Task: estimate the r2SCAN result for the (331) surface of Li2MgPb [Fm-3m].
Answer: surface energy γ 0.64 J/m²

Q: What does r2SCAN give for B2 NbRu [Pm-3m]?
A: The net spin moment is 0.24 μB per atom.

Q: What does r2SCAN give for Hf<sub>2</sub>MnInBi<sub>2</sub> [P4/mmm]?
A: The ρ is 10.28 g/cm3, the cohesive energy E<sub>c</sub> is 3.85 eV per atom and the electronic density of states at the Fermi level N(E<sub>F</sub>) is 0.501 per eV per atom.

Q: What does r²SCAN+rVV10 give for TlZrTeSe [P3m1]?
A: The ρ is 7.01 g/cm3, the cohesive energy E<sub>c</sub> is 4.32 eV per atom and the electronic density of states at the Fermi level N(E<sub>F</sub>) is 0.591 per eV per atom.

Q: What does r²SCAN with independent particles and HSE06's gap, at long wavelengths give for K2ZnO2 [Ibam] (gap: HSE06, wavelength: 589, thickness: 500)?
A: The index of refraction n(λ → ∞) at the independent-particle level is 1.73 and the Δn(ω→0) in the IPA is 0.065.

Task: estimate the r2SCAN result for LiMgH<sub>3</sub> [R32].
Answer: net spin moment 0.00 μB per atom

When LiYF4 (I41/a) is measured, the optical gap is 10.5 eV (host band transition energy).
Q: What does r²SCAN+rVV10 give for YLF (lithium yttrium tetrafluoride)?
A: The calculated band gap is 8.89 eV.

Measurements on KTlO (C2/m) find a volume of 23.41 Å³/atom (diffraction).
Task: estimate the r²SCAN+rVV10 result for KTlO [C2/m].
Answer: cell volume per atom 22.7 A^3/atom

Task: estimate the DD-RSH-CAM with spin-orbit coupling result for LiBe2AlSe4 [Pc].
Answer: calculated band gap 4.30 eV

Q: What does PBEsol give for WS2: monolayer WS2 with 4 O added and 1 S removed, structure a2d721?
A: The E − E<sub>initial</sub> is -0.82 eV.

Q: What does r2SCAN give for the (001) face of Ta<sub>2</sub>Au [Cmme]?
A: The vacuum work function is 4.18 eV.

Q: What does r2SCAN give for UCoBi<sub>2</sub> [P4/nmm]?
A: The ΔE<sub>f</sub> is -0.16 eV per atom.